Within HSE06, spinel cadmium aluminum selenide is found to have a calculated min. direct gap of 2.298 eV. Experimentally, CdAl2Se4 (I-4) has a band gap of 3.08 eV (13 K, optical energy gap).
Within rSCAN, Pb$_{3}$SnSe$_{4}$ (No. 123) (under uniaxial strain of +2.4% in the [110] direction) (remark: doubtful: the gap is so narrow that the bands may be crossed or inverted) is found to have a calculated min. direct gap of 0.135 eV.
Within optB88-vdW, beta-silicon carbide is found to have a calculated min. direct gap of 4.668 eV. Experiment gives it a smallest direct gap of 6.0 eV (cubic, 300 K).
Within PBE, ScNiSb (F-43m) (on the lattice of LuNiSb) is found to have a calculated min. direct gap of 1.072 eV.
Al$_{3}$P$_{2}$As (No. 156) (ε$_{biax}$ = -2.4% in the (0001) plane) was studied in GW (G₀W₀@LDA), where its calculated min. direct gap equals 2.935 eV.
silicon (Si) was studied in WC, where its calculated min. direct gap equals 2.523 eV. In experiments on it, the smallest direct gap is 3.4 eV (298 K, at Γ).
spinel lithium zinc niobate was studied in HSE06@PBE, where its calculated min. direct gap equals 5.061 eV.
bismuth telluride (Bi$_{2}$Te$_{3}$) (No. 166) (ε$_{biax}$ = +1.5% in the (0001) plane) was studied in MS2, where its calculated min. direct gap equals 0.188 eV. Measurements on unstrained Bi2Te3 (R-3m) find a smallest direct gap of 0.18 eV.